Simulation summary

Within HSE, KTaO3 (Pm-3m) (-3.6% biaxial strain in the (001) plane) is found to have a calculated lowest direct band-gap energy E_dir of 3.679 eV. Experiment gives unstrained KTaO3 (Pm-3m) a smallest direct gap of 4.35 eV (single crystal, spectroscopic ellipsometry).
Within MACE-MPA-0+D3(BJ) (machine-learned potential), YSc2Al2N5 (R3m) is found to have an average volume per atom of 11 Å3/atom.
Within GGA-PBE, Nb2SiN (P4/mmm) is found to have a N(E) within ~0.2 eV of EF of 0.617 states/eV per atom, a mean Fermi velocity ⟨vF⟩ of 5.453 10⁵ m/s, a GH of 94.53 GPa, a VRH Young's modulus of 243.8 GPa, a C11 of 313.2 GPa and a C12 of 187.7 GPa.
Within GW (G0W0 from PBE), RbS₂Y (R3̄m, rhombohedral) (biaxial ε∥ = +1%, (112̄0) plane) is found to have a calculated VBM–CBM gap of 3.8 eV. When RbS2Y (R-3m) is measured, the band gap is 4.04 eV (doped, band edge in photoluminescence excitation).
Within GGA-PBEsol, Ti4AlSiC2 (Pm) (at 5 GPa) is found to have a N(E) within ~0.2 eV of EF of 0.422 states/eV per atom.
As₂Ga₂Mg (R3̄m, rhombohedral) was studied in PET-MAD-S 1.6 (machine-learned potential), where its average volume per atom equals 21 Å3/atom.
Within DFT-LDA, Nb₃Sb (Pm3̄n, cubic) (biaxial ε∥ = -2.4%, (001) plane) is found to have a ρ_calc of 9.751 g/cm³, a mean nearest-neighbour (NN) spacing of 2.632 Å, a smallest first-neighbour distance of niobium of 2.520 Å, a first-shell Nb bond distance (max.) of 3.204 Å and an out-of-plane strain normal to (001) of 1.690 %. In the lab, unstrained Nb3Sb (β-W, Pm-3n) shows a density of 9.126 g/cm³.
Co2Si (P63/mmc) (at 16 GPa) was studied in r²SCAN, where its N(E) within ~0.2 eV of EF equals 0.677 states/eV per atom.
Within PBEsol+D3(BJ), As₂Ca₃Hg₃P (P6̄, hexagonal) is found to have a N(E) within ~0.2 eV of EF of 0.396 states/eV per atom.
CdMg₆Se₈Zn (Cmmm, orthorhombic) (biaxial ε∥ = -1%, (100) plane) was studied in DFT-LDA, where its average volume per atom equals 19 Å3/atom.
Within r²SCAN, MnO₇P₂ (P2₁, monoclinic) is found to have a largest local spin magnetic moment μ_spin of 2.860 Bohr magnetons.
Within SevenNet-l3i5 (machine-learned potential), BLiSe₂ (P3m1, trigonal) is found to have a bulk elastic modulus of 48 GPa.
Bi₂MnTe₄ (R3̄m, rhombohedral) (biaxial ε∥ = -3%, (0001) plane) was studied in DFT-LDA, where its magnetic moment equals 0.7 μ_B/atom.
Cl₆TeTl₂ (Fm3̄m, cubic) (uniaxial strain ε = -1% along [001]) was studied in DFT-LDA (remark: doubtful), where its hole effective mass (harmonic mean over directions) equals 3.164 mₑ.
IMoN (P6̄m2, hexagonal) (P = 1.5 GPa) was studied in rev-vdW-DF2, where its N(E) within ~0.2 eV of EF equals 0.496 states/eV per atom.
Within GGA-PBEsol, BeCdSSe (R3m, rhombohedral) is found to have a formation energy per atom of -0.6 eV atom⁻¹.